DFT results

BaGa4 (I4/mmm, tetragonal) by r²SCAN → ΔHf -0.51 eV per atom
Ba3(BO3)P (P63/mmc, hexagonal) by r²SCAN → ΔHf -2.50 eV per atom
CaMn3V4O12 (C2/m, monoclinic) by r2SCAN+U → ΔHf -2.48 eV per atom
bixbyite In2O3 (Ia-3) by r²SCAN → ΔHf -1.85 eV per atom [lab value: formation enthalpy -925.8 kJ/mol (298 K, Kubaschewski thermochemical tables)]
skutterudite NiP3 by r²SCAN → ΔHf -0.33 eV per atom [lab value: formation enthalpy -37.7 kcal/mol, or -0.409 eV/atom (298 K)]
hexagonal CdTe by r2SCAN+rVV10 → ΔHf -0.51 eV per atom [lab value: CdTe (F-43m): formation enthalpy -102.6 kJ/mol (298 K)]
Cd4BeTe5 (I-4, tetragonal) by r2SCAN+rVV10 → ΔHf -0.49 eV per atom
MnCuAl2 (I4/mmm, tetragonal) by r²SCAN → ΔHf -0.22 eV per atom
WC-type NbN (P-6m2, hexagonal) by r²SCAN → ΔHf -1.33 eV per atom [lab value: NbN (hexagonal): formation enthalpy -1.21 eV/atom (298 K)]
CdInAsS (R3m) by r2SCAN+rVV10 → ΔHf -0.55 eV per atom
Sr2NiMoO6 (I4/m) by r2SCAN+U → ΔHf -2.50 eV per atom [lab value: formation enthalpy -2418 kJ/mol, or -2.506 eV/atom (powder, 298.15 K, drop solution calorimetry)]
Ba2NH (R-3m, rhombohedral) by r²SCAN → ΔHf -0.67 eV per atom